Formula & Space group & experimental value & Method & Remark & Result \\
\hline
half-Heusler ZrCoSb & No. 216 & Young's modulus 207 GPa (sound velocities) & PBEsol & - & hole mass (harmonic mean over directions) 1.225 m_e; shear modulus (Hill average) 84.89 GPa; Young's modulus (Hill average) 214.2 GPa; elastic constant C11 293.4 GPa; elastic constant C12 78.01 GPa \\
hcp Y & - & - & PET-OMat-S (machine-learned potential) & without LO-TO splitting & highest zone-center phonon 141 cm⁻¹ \\